{"formula": "NiAl", "sg": "R-3m", "xc": "GGA-PBEsol", "volume [Å^3/atom]": 12.2, "measured": "NiAl (Pm-3m): volume = 11.96 Å³/atom (diffraction)"}
{"formula": "Zn2SSe", "sg": "P3m1", "xc": "HSE06@PBE", "theoretical energy gap [eV]": 2.57}
{"formula": "Sn2HfGeN4", "sg": "Cm", "case": "ε_[100] = +1.5%, uniaxial", "xc": "GGA-PBE", "conduction-band effective mass [m_e]": 0.51}
{"formula": "MoFe2B4", "sg": "Immm", "case": "ε_[001] = +1.5%, uniaxial", "xc": "GGA-PBEsol", "volume [Å^3/atom]": 8.2, "measured": "unstrained MoFe2B4 (Immm): volume = 8.47 Å³/atom (diffraction)"}
{"formula": "ScTiN2", "sg": "P4/mmm", "case": "15 GPa", "xc": "r²SCAN", "lattice constant a [angstrom]": 3.036, "unit-cell parameter c [angstrom]": 4.280, "ρ_calc [g/cc]": 5.087, "⟨dNN⟩ [angstrom]": 2.140, "shortest Ti–neighbor distance in the first coordination shell [angstrom]": 2.140, "distance from titanium to the furthest atom in its first coordination sphere [angstrom]": 2.147}
{"formula": "HfMoCSi", "sg": "R3m", "xc": "PET-OMat-S (machine-learned potential)", "remark": "without LO-TO splitting", "top zone-centre optical mode [cm^-1]": 626}
{"formula": "delta-TaN", "xc": "GGA-PBE", "remark": "doubtful: it includes the strain energy of another functional's geometry", "relative energy vs. the wurtzite polymorph [meV per atom]": -93.73}
{"formula": "Sn4Hf3GeN8", "sg": "Pm", "xc": "GGA-PBE", "conduction-band effective mass [m_e]": 0.45}
{"formula": "Hf2Ti3VN6", "sg": "Cm", "xc": "PET-OMAD-S (machine-learned potential)", "volume [Å^3/atom]": 10.0}
{"formula": "CuZnPb2O6", "sg": "R3", "xc": "GGA-PBE", "remark": "doubtful", "mean density of states in a window of roughly ±0.2 eV centred on EF [states/eV per atom]": 0.319, "largest atomic spin magnetic moment [Bohr magnetons]": 0.632}
{"formula": "Cu4Zn4AsP3", "sg": "P-43m", "case": "-1.5% biaxial strain in the (001) plane", "xc": "GGA-PBE", "mean density of states in a window of roughly ±0.4 eV centred on EF [states/eV per atom]": 0.090, "mean in-plane stress (negative in compression) [GPa]": -1.361}
{"formula": "Ag", "sg": "Fm-3m", "xc": "LDA+SOC", "Fermi velocity averaged over the Fermi surface [10⁵ m/s]": 13.84}
{"formula": "SnSi3CGe3", "sg": "Pmm2", "xc": "r²SCAN", "distance from tin to the furthest atom in its first coordination sphere [angstrom]": 2.571}
{"formula": "BSnN2Cl", "sg": "I-4m2", "xc": "GGA-PBEsol", "remark": "doubtful", "hole effective mass (harmonic mean over directions) [m_e]": 0.986}
{"formula": "15R-SiC", "sg": "R3m", "xc": "GGA-PBE", "volume [Å^3/atom]": 10.5, "measured": "SiC (P3m1): volume = 10.34 Å³/atom (diffraction)"}
{"formula": "ScInN2", "sg": "R-3m", "xc": "GGA-PBE", "volume [Å^3/atom]": 12.2}
{"formula": "TeBr2", "sg": "P4_2/mnm", "case": "1 GPa", "xc": "PBEsol+D3(BJ)", "hole effective mass (harmonic mean over directions) [m_e]": 0.542}
{"formula": "CuZr", "sg": "Pm-3m", "case": "ε_[110] = -0.5%, uniaxial", "xc": "LDA", "volume [Å^3/atom]": 16.0}
{"formula": "CsRbBr8", "sg": "Pc", "xc": "GGA-PBE", "volume [Å^3/atom]": 41.3}
{"formula": "In2O", "sg": "Pn-3m", "case": "2 GPa", "xc": "BLYP", "mean density of states in a window of roughly ±0.2 eV centred on EF [states/eV per atom]": 0.492}
{"formula": "VFeN2", "sg": "P-4m2", "xc": "GGA-PBEsol", "lattice constant a [angstrom]": 3.061, "unit-cell parameter c [angstrom]": 4.217, "ρ_calc [g/cc]": 5.665, "⟨dNN⟩ [angstrom]": 1.850}
{"formula": "A15 Nb3Pt", "xc": "LAK", "theoretical energy gap [eV]": 0.00, "measured": "band gap = 0 eV (A15, a metal, no gap)"}
{"formula": "InAlN2", "sg": "I-42d", "xc": "HSE06@PBE", "theoretical min. direct gap [eV]": 2.513, "measured": "Al0.5In0.5N (alloy, wurtzite, P63mc): optical gap = 2.56 eV (film, sputtered on sapphire, degenerate n-type 10^20-10^21 cm-3, Burstein-Moss shifted)"}
{"formula": "YHf2Zr", "sg": "Pmm2", "case": "+1.2% uniaxial strain along [001]", "xc": "revPBE", "volume [Å^3/atom]": 25.2}
{"formula": "KMo3S3", "sg": "P6_3/m", "case": "-0.5% (0001) biaxial strain", "xc": "GGA-PBEsol", "volume [Å^3/atom]": 20.5}
{"formula": "ZrNi", "sg": "Pm-3m", "xc": "GGA-PBEsol", "volume [Å^3/atom]": 15.9, "measured": "ZrNi (Cmcm): volume = 16.65 Å³/atom (diffraction)"}
{"formula": "VCo2Ge", "sg": "Fm-3m", "xc": "GGA-PBE", "ρ_calc [g/cc]": 8.309, "⟨dNN⟩ [angstrom]": 2.502, "lattice constant a [angstrom]": 5.779, "mean Ge-site bond distance (CN = 8) [angstrom]": 2.502}
{"formula": "Ba3MgNb2O9", "sg": "P-3m1", "case": "2.5 GPa", "xc": "GLLB-SC", "conduction-band effective mass [m_e]": 0.91}
{"formula": "NbSeTe", "case": "two-dimensional crystal", "xc": "WC", "theoretical energy gap [eV]": 0.00}
{"formula": "GeSiO4", "sg": "Cmmm", "case": "ε_[001] = +2%, uniaxial", "xc": "HSE06@PBE", "theoretical min. direct gap [eV]": 4.681}
{"formula": "HgZnSe2", "sg": "P3m1", "xc": "Stillinger-Weber (force field)", "Hill shear modulus [GPa]": 22.49, "polycrystalline Young's modulus (Hill) [GPa]": 59.85, "elastic stiffness coefficient c11 [GPa]": 100.4, "elastic stiffness coefficient c12 [GPa]": 47.18, "elastic stiffness coefficient c13 [GPa]": 38.57, "elastic stiffness coefficient c33 [GPa]": 84.39}
{"formula": "Fe6PtCo", "sg": "P4/mmm", "case": "+3% biaxial strain in the (110) plane", "xc": "GGA-PBEsol", "lattice constant a [angstrom]": 4.038, "unit-cell parameter c [angstrom]": 5.932, "ρ_calc [g/cc]": 10.13, "⟨dNN⟩ [angstrom]": 2.481, "shortest Co–neighbor distance in the first coordination shell [angstrom]": 2.457, "distance from cobalt to the furthest atom in its first coordination sphere [angstrom]": 2.457}